Compound  Symmetry  System  Method  Remark  Result  measured
Cu$_4$BiAs$_2$PS$_4$  Pm  -  PET-MAD-S 1.6 (machine-learned potential)  -  bulk modulus B$_0$ 67 GPa  -
TiV$_3$Co$_4$Si$_4$  Pm  -  PBEsol  -  atomic volume 12 A^3/atom  -
Cd$_2$HgS$_2$Se  P3m1  neutral Hg-on-Cd antisite defect (next to 3 S and 1 Se), 24-atom cell, from the pure elements  PBE  -  ΔE$_f$ 0.9 eV  -
scheelite-type PbMoO$_4$  -  (001) facet, 9.0 Å film  r2SCAN+rVV10  -  ionization energy 7.1 eV  -
ordered Hf$_{0.5}$Zr$_{0.5}$O$_2$  P2$_1$  (001) facet, 5.3 Å film  PBE  -  ionization energy 4.6 eV  -
scrutinyite-type SnO$_2$  -  (001) facet, 5.3 Å film  r2SCAN  -  EA 6.5 eV  SnO2 (P42/mnm): electron affinity 4.8 eV
MgScAlO$_4$  R3m  -  PBEsol  -  lattice parameter a 3.242 Å; lattice parameter c 24.84 Å  -
rutile VO$_2$  P4$_2$/mnm  (100) facet, 6.9 Å film  LDA  doubtful: it includes the strain energy of another functional's geometry  specific surface energy 1.1 J/m²  -
LaTiO$_3$  I4/mcm  -  r2SCAN  -  formation enthalpy -3.5 eV per atom  -
ordered ZnS$_{0.5}$Se$_{0.5}$  P$\bar{4}$m2  Bi-on-Se substitution, under -0.8% of biaxial strain in the (001) plane, 1 in 8  PBEsol  -  substitution energy E$_{sub}$ 3.2 eV  -
Na$_4$OBr$_2$  I4/mmm  (001) facet, 21.8 Å film  PBE  -  calculated minimum direct energy gap 2.148 eV  -
Sr$_4$Sb$_4$BiP$_3$  I4mm  -  PBEsol  doubtful: the cell and its end members may not have kept one structure  enthalpy of mixing ΔH$_{mix}$ from the P4/nmm end members SrSbP and SrSbBi 33.09 meV per atom  -
PbGe$_7$  P3m1  -  PBE  -  D(E) averaged from about 0.4 eV below to about 0.4 eV above E$_F$ 0.136 states/eV per atom  -
BiSbSeTe$_2$  R3m  free-standing 2D crystal, 2 layers  PBE+D3(BJ)  doubtful  EA 4.4 eV  -
MgAuF3  Pm-3m  -  PBEsol  -  lattice parameter a 3.930 Å; mass density 7.613 g/cm3; average distance from each atom to its closest neighbor 2.128 Å; average distance from Au to its 12 nearest neighbors 2.779 Å  -
ordered Ga$_{0.6}$Al$_{0.4}$As  R3m  -  PBE  -  calculated largest energy gap near the Fermi level 0.606 eV; calculated occupied-unoccupied gap 0.606 eV  Ga0.6Al0.4As (alloy, F-43m): band gap 1.92 eV (film, 296 K, band-edge photoluminescence peak energy, composition by AES)
CoCrS2Br2  -  neutral Br-on-S antisite (site 2 of 2) in a sheet, 36-atom cell  PBE  -  D(E) averaged from about 0.4 eV below to about 0.4 eV above E$_F$ 0.364 states/eV per atom; spin polarization P close to the Fermi level 7.84 %; total spin moment per cell 18.29 Bohr magnetons; maximum site-projected spin moment 3.021 Bohr magnetons  -
inverse Heusler Mn2CoAl  F-43m  (110) surface, 4.0 Å film  SCAN  -  maximum site-projected spin moment 3.996 Bohr magnetons  -
NbWS$_2$TeSe  -  free-standing 2D crystal  PBEsol  -  average distance from each atom to its closest neighbor 2.483 Å; thickness between the outermost atoms 3.484 Å; lattice parameter a 6.681 Å; length of lattice vector b 6.695 Å; average distance from Se to its 3 nearest neighbors 2.563 Å; average distance from Te to its 3 nearest neighbors 2.750 Å  -
W$_2$Mo  P$\bar{3}$m1  (10$\bar{1}$0) facet, 3.9 Å film  PBE  -  calculated band gap 0.0 eV  -
Ag  Fm$\bar{3}$m  (111) facet, 9.6 Å film  r2SCAN+rVV10  -  vacuum work function 4.5 eV  work function 4.6 eV (fcc, (111) face, 300 K, UPS secondary electron cutoff)
PtPdSe$_4$  P2$_1$/c  -  PBE  doubtful: it includes the strain energy of another functional's geometry  formation enthalpy -0.2 eV per atom  -
TiAl$_2$  Cmcm  (001) facet, 9.4 Å film  PBEsol  -  specific surface energy 1.9 J/m²  -
quartz (SiO$_2$)  P3$_2$21  (0001) facet, 5.5 Å film  r2SCAN  -  EA 4.6 eV  SiO2 (phase not stated): electron affinity 0.9 eV
Ti$_2$CN  R$\bar{3}$m  neutral H in an interstitial position, 28-atom cell, from the pure elements  PBEsol  doubtful: it includes the strain energy of another functional's geometry  ΔE$_f$ 1.2 eV  -
ordered Sn$_{0.25}$Si$_{0.25}$Ge$_{0.5}$  P3m1  -  PBEsol  -  lattice parameter a 4.104 Å; lattice parameter c 6.808 Å  -
ordered Na$_2$Mg$_{0.5}$Zn$_{0.5}$SiO$_4$  P1  -  r2SCAN  doubtful  hole conductivity effective mass (directional harmonic mean) 6.086 m_e  -
anatase TiO$_2$  I4$_1$/amd  (110) facet, 5.3 Å film  PBE  -  EA 4.3 eV  TiO2 (anatase, I41/amd): electron affinity 3.9 eV
ordered Al$_{0.5}$In$_{0.5}$P  P$\bar{4}$m2  -  PBEsol  -  atomic volume 23 A^3/atom  -
α-GeS  -  -  LDA  -  calculated band gap 0.6 eV  band gap 1.7 eV (approximate value)
Li$_2$CuO$_2$  Immm  (010) facet, 5.5 Å film  PBEsol  -  D(E) averaged from about 0.2 eV below to about 0.2 eV above E$_F$ 0.680 states/eV per atom  -
sinoite (Si$_2$N$_2$O)  -  (010) facet, 8.3 Å film  PBEsol  -  average distance from each atom to its closest neighbor 1.649 Å; film thickness t from the outermost nuclear positions 6.965 Å; shortest interatomic distance d$_{min}$ 1.610 Å  -